First-principles data

DFT (PBE) run on rock-salt hafnium monocarbide, (110) surface plane, 8.1 Å slab (remark: doubtful: it includes the strain energy of another functional's geometry) finished: γ_surf = 3.6 J/m² [observed: HfC (phase not stated): mean surface energy 2.13 J/m² (1723 K, multiphase equilibrium)]
r2SCAN meta-GGA run on Na₂SeO₄ (sodium selenate) (Fddd) finished: total (electronic + ionic) dielectric constant = 6
DFT (PBEsol) run on TiZnTe4 (P2/m), (100) surface, 17.7 Å film finished: WF = 5.1 eV
r2SCAN meta-GGA run on ordered Sn₀.₅Si₀.₅O₂ (C2) (remark: doubtful: it includes the strain energy of another functional's geometry) finished: formation energy per atom = -2.2 eV atom⁻¹
PET-MAD-S 1.6 (machine-learned potential) run on WN (tungsten mononitride) (P6₃mc), (112̄0) surface plane, 5.8 Å slab finished: γ_surf = 1.4 J/m²
DFT (PBE) run on MnPd₄Zn (P2₁/m), (010) surface plane, 8.3 Å slab (remark: not the ground state; doubtful) finished: DOS spin polarization near EF = -3.04 %
DFT (PBEsol) run on Pb₄SnS₄Se (I4mm), (100) surface plane, 8.5 Å slab finished: valence band maximum below the vacuum level = 4.7 eV
DFT (PBEsol) run on TiSi (titanium monosilicide) (Cmmm), (010) surface plane, 6.2 Å slab finished: mean density of states in a window of roughly ±0.2 eV centred on EF = 0.738 states/eV per atom
PBE+D3 run on CsCl-type MgAu, neutral Mg-on-Au antisite, supercell of 32 atoms finished: mean density of states in a window of roughly ±0.4 eV centred on EF = 0.288 states/eV per atom
HSEsol run on Al3GaSb3Bi (Pmm2), neutral Sb-on-Bi antisite, 32-atom cell finished: theoretical largest gap near EF = 1.288 eV, theoretical HOMO-LUMO energy gap ΔEHL = 1.288 eV
HSE06 hybrid DFT run on Mg₂ZnO₃ (Immm) finished: theoretical largest gap near EF = 4.698 eV, theoretical HOMO-LUMO energy gap ΔEHL = 4.698 eV
DFT (PBEsol) run on ZrSiC₂ (P6₃mc), Ta-for-Zr substitution, 1 in every 8 substituted finished: theoretical largest gap near EF = 0.420 eV, theoretical HOMO-LUMO energy gap ΔEHL = 0.000 eV
HSE06@PBE run on Ga₂AlP₃ (P3m1) finished: theoretical minimum direct energy gap = 2.618 eV
DFT-LDA run on rock-salt TiN (Fm-3m) finished: mean density of states in a window of roughly ±0.4 eV centred on EF = 0.384 states/eV per atom
HSE06+D3(BJ) run on rhombohedral aluminium carbide, (112̄0) surface plane, 5.0 Å slab finished: theoretical band gap Eg = 0.9 eV [observed: bulk Al4C3 (R-3m): band gap 2.3 eV (single crystal, optical absorption)]
DFT (PBEsol) run on ordered HfTa₀.₅Nb₀.₅N₂ (Pmm2) finished: a-axis lattice constant = 3.028 Å, unit cell dimension b = 5.453 Å, length of lattice vector c = 5.259 Å, density = 13.14 g/cc, average nearest-neighbor distance = 2.206 Å, mean separation ⟨d⟩ between tantalum and its 6 closest neighbors = 2.200 Å
DFT (PBE) run on ordered In₀.₅Ga₀.₅S₀.₅Se₀.₅ (P3m1), As-for-S substitution (site 1 of 4), 8.33% As-doped (remark: doubtful) finished: total spin moment per cell = 0.118 Bohr magnetons, maximum site-projected spin moment = 0.020 Bohr magnetons
PW91 run on Ba₂HfPbO₆ (P4/mmm) finished: average volume per atom = 16 Å³ per atom
DFT (PBEsol) run on SnGe₂Te₃ (Cm), (010) surface plane, 6.4 Å slab finished: theoretical band gap Eg = 0.5 eV
r²SCAN+D4 run on AuAlAsBr (Cc), (010) surface plane, 22.8 Å slab finished: CBM depth below vacuum = 3.5 eV
rSCAN run on hexagonal close-packed lithium metal, (0001) surface plane, 10.2 Å slab finished: γ_surf = 0.5 J/m²
DFT (PBE) run on Nb₂VN₃ (Pmn2₁), (100) surface plane, 4.4 Å slab finished: γ_surf = 2.8 J/m²
r2SCAN meta-GGA run on BaS₃ (barium trisulfide) (P4̄2₁m) finished: highest zone-center phonon frequency of the computed cell = 469.5 cm⁻¹
r²SCAN+rVV10 run on NbHfTe₄ (P6̄m2), neutral Cu interstitial, supercell of 24 atoms finished: mean density of states in a window of roughly ±0.4 eV centred on EF = 0.477 states/eV per atom